| formula | space group | case | theory | remark | result | lab value |
|---|---|---|---|---|---|---|
| Ge3Mo2O12 | C2/c | - | HSE06 | - | computed band gap 3.86 eV | - |
| Co7Si18(0001) surface | R-3m, #166 | slab: large | RPBE | - | adsorption energy of H by RPBE -0.67 eV; adsorption energy of S by RPBE -0.99 eV; adsorption energy of H less that of S by RPBE 0.32 eV | - |
| Ba3Pt2 | R-3 | - | r2SCAN+rVV10 | - | formation energy -0.74 eV per atom | - |
| Mg2TiO4(010) surface | Pnma, #62 | - | r2SCAN | perhaps lowered by a distortion | surface energy 1.20 J/m² | - |
| SrHgTe2 | P3m1, #156 | - | r2SCAN+rVV10 | - | net magnetic moment 0.00 μB per atom | - |
| W10Ge10Si9 | P-4, #81 | - | r2SCAN | - | net magnetic moment 0.00 μB per atom | - |
| wurtzite SiC(10-10) surface | - | - | HSE06, as a correction to r2SCAN+rVV10 | - | ionisation energy by HSE06 6.13 eV; electron affinity by HSE06 at the most stable face 2.98 eV | SiC (4H, P63mc): electron affinity = 3.8 eV (approximate value); SiC (cubic, F-43m): ionisation energy = 7 eV (photoemission threshold) |
| Y4ON3 | Pm-3m, #221 | - | r2SCAN | - | density 5.97 g/cm³; energy above competing phases 14 meV/atom; cohesive energy 6.51 eV/atom; states at Fermi level 0.15 per eV per atom | - |
| Sc3Ni7B2(10-12) surface | P63/mmc, #194 | no spin | r2SCAN | - | work function 3.98 eV | - |
| ordered In0.5Al0.5Te(0001) surface | P63mc, #186 | - | r2SCAN | - | surface energy 0.04 J/m² | - |
| MgZnBe2Te4 | Pc, #7 | - | derived from a search for surface states (r2SCAN) | may differ on a face or cut of like energy | share of the crystal's semilocal gap that the face keeps 96 % | - |
| Ti2Ru2Rh2Ga3 | I4/mmm | - | r2SCAN | - | density 9.28 g/cm³; energy above competing phases 129 meV/atom; cohesive energy 5.29 eV/atom; states at Fermi level 0.51 per eV per atom | - |
| Li2BaMg2GeTe2 | R-3m | - | r2SCAN+rVV10 | - | shear modulus 27 GPa; Young's modulus 66 GPa | - |
| Ba8Bi5Mg3O24 | Pm-3m, #221 | neutral O vacancy | r2SCAN | - | change of the net moment by a vacancy 0.00 μB | - |
| ordered Sn1.25Ge0.75O3 | R-3, #148 | - | HSE06 | - | computed band gap 3.37 eV | - |
| Sm2RhCu | P21/m, #11 | - | r2SCAN | - | formation energy -0.55 eV per atom | - |
| Li4CdGe2TeSe6 | C2, #5 | - | r2SCAN | - | volume 25.1 Å³ per atom | - |
| CsPrRu4SiAs3 | P4mm, #99 | - | r2SCAN | - | mean surface energy of the equilibrium shape 0.69 J/m²; share of the equilibrium shape on its main form of face 64 %; flatness of the equilibrium shape 3.92; elongation of the equilibrium shape 1; sphericity of the equilibrium shape 0.69; formation energy of a 5 nm particle -0.557 eV per atom | - |
| LaWB4 | Cmmm | - | r2SCAN+rVV10 | - | density 8.78 g/cm³; cohesive energy 6.80 eV/atom; states at Fermi level 0.03 per eV per atom | - |
| PtGa | P213, #198 | - | r2SCAN | - | shear modulus 62 GPa; Young's modulus 169 GPa | - |
| SmBS3 | Pna21 | - | r2SCAN | 4f moments left out | net magnetic moment 0.00 μB per atom | - |
| PtTe5 | P-3m1 | - | r2SCAN+D4 | - | volume 29.0 Å³ per atom | - |
| Ca2HfZr2C3O2 | I4/mmm, #139 | - | r2SCAN | - | density 6.37 g/cm³; energy above competing phases 96 meV/atom; cohesive energy 6.85 eV/atom; states at Fermi level 0.07 per eV per atom | - |
| Nb2GaSi3 | C2 | - | r2SCAN | - | volume 15.0 Å³ per atom | - |
| pyrite-type SiO2 | - | - | r2SCAN | - | net magnetic moment 0.00 μB per atom | - |
| PbO | I4/mmm, #139 | - | HSE06 | - | computed least direct gap 2.81 eV; computed band gap with spin-orbit coupling 2.80 eV | PbO (P4/nmm): smallest direct gap = 2.84 eV (300 K, optical absorption); PbO (tetragonal, P4/nmm): band gap = 1.9 eV (indirect) |
| NaLi2Sr8Cu2Si4Cl5 | R-3m, #166 | - | HSE06 | - | computed band gap 0.34 eV | - |
| W3NiGa2C(100) surface | Fd-3m, #227 | no spin | PBEsol | - | surface energy 2.59 J/m² | - |
| Ni11Mn2O13 | P-1 | neutral Ni vacancy | r2SCAN+U | - | change of the net moment by a vacancy 0.00 μB | - |
| NiZn20Si19P40 | P1, #1 | - | HSE06 | - | computed band gap 0.00 eV | - |
| Ga12Al11ReN24 | R3 | - | r2SCAN | - | density 5.21 g/cm³; energy above competing phases 95 meV/atom; cohesive energy 5.07 eV/atom | - |
| AlB2-type NbB2 | - | O interstitial | r2SCAN | in a cell of 24 atoms | binding energy of one added O atom -1.37 eV; volume that one added O atom takes up 12.9 Å³ | - |